PdNa2C2(11-20) surface (P-3m1, #164), 8.9 Å film by r2SCAN => E_vac − E_CBM 2.90 eV
GaAlO3 (R-3), (10-11) surface, 16.3 Å film by LDA => E_vac − E_VBM 7.30 eV
Nb3TaCN3 (P4mm, #99), tantalum-site titanium, 1 in 4 by LDA => a-axis length 3.072 angstrom, c 8.825 angstrom, average bond length at the dopant site (6 nearest neighbors) 2.155 angstrom, volumetric strain based on volume per atom -0.670 %
K2ClBr(110) surface (P4/mmm, #123), 9.8 Å film by HSE06@PBE => E_vac − E_CBM 1.29 eV
CoLiF4(010) surface (P21/c, #14), 7.2 Å film by PBE+U (remark: not the ground state; doubtful: it includes the strain energy of another functional's geometry) => specific surface energy 0.63 J m⁻²
CuS (copper(II) sulfide) (Cmcm, #63) by LDA => V/N 15.8 Å3/atom [expt.: volume = 16.71 Å³/atom (8 K, diffraction)]
CSi4 (C2/m), (010) surface, 3.5 Å film by MACE-MPA-0 (machine-learned potential) => specific surface energy 0.64 J m⁻²
SnCu4P10 (R3m, #160), phosphorus-site oxygen (site 1 of 4), 1 in 20 by r²SCAN+rVV10 (remark: doubtful: it includes the strain energy of another functional's geometry) => substitution energy E_sub -0.22 eV
InAl2ScO6 (R3, #146) by r²SCAN0 => calculated electronic band gap 6.39 eV
Mo3W2, slab model of the (100) surface, about 13 Å thick ({211} on the underlying cubic axes), with Co for the outermost Mo by PBE => density of states within about 0.2 eV of the Fermi energy 0.846 states/eV per atom
AlGa4SbAs4 (Cm, #8) by PBE => energy relative to the composition-weighted average of Ga4AlSb5 and Ga4AlAs5 in their Imm2 forms 8.889 meV atom⁻¹
α-V2O5 (Pmmn), (010) surface, 17.3 Å film by PBE => E_vac − E_CBM 5.59 eV [expt.: V2O5 (Pmmn): electron affinity = 6.46 eV]
ScAlO3 (scandium aluminate) (R3c, #161), (11-20) surface plane, 10.1 Å film by PBEsol => E_vac − E_CBM 2.80 eV
Ge3Si3N8 (R3) by LDA => calculated widest gap in the density of states around EF 3.111 eV, calculated HOMO-LUMO gap 3.111 eV
InScN2 (R-3m, #166), nitrogen-site oxygen, under +1.2% of biaxial strain in the (0001) plane ({111} on the underlying cubic axes), 1 in 14 by PBEsol => a-axis length 3.291 angstrom, c 15.54 angstrom, average bond length at the dopant site (6 nearest neighbors) 2.357 angstrom, volumetric strain based on volume per atom 0.538 %
Ga3As2Sb(010) surface (Imm2, #44), 18.5 Å film by revPBE (remark: doubtful: it includes the strain energy of another functional's geometry) => specific surface energy 0.50 J m⁻²
HgNi2Si(110) surface (P4/mmm, #123), 4.0 Å film by PBE => density of states within about 0.2 eV of the Fermi energy 0.621 states/eV per atom
Cd5S4Se(11-20) surface (R3m, #160), 4.2 Å film by PBEsol => E_vac − E_VBM 5.91 eV
m-zirconia(010) surface, 7.8 Å film by LDA => E_vac − E_VBM 4.00 eV
Co2TiHfSb2 (R3m, #160) by PBEsol => calculated minimum vertical band gap 1.128 eV
Al4P3Sb (P1, #1), aluminum-site lead (site 1 of 4), 1 in 16 by mBJ => calculated widest gap in the density of states around EF 0.739 eV, calculated HOMO-LUMO gap 0.000 eV
NbTa3Ge2Se2 (C2, #5) by PBE => energy relative to the composition-weighted average of Nb2GeSe and Ta2GeSe in their Imm2 forms 1.379 meV atom⁻¹
PdCo3 (Pmm2, #25), palladium-site silver, 1 in 8 by LDA => a-axis length 2.541 angstrom, length of lattice vector b 4.038 angstrom, c 4.395 angstrom, average bond length at the dopant site (12 nearest neighbors) 2.551 angstrom, volumetric strain based on volume per atom 0.448 %
3C-barium ruthenate by PBE => total magnetic moment per atom 0.40 μB per atom [expt.: saturation moment per atom = 0.16 μB (3C cubic perovskite)]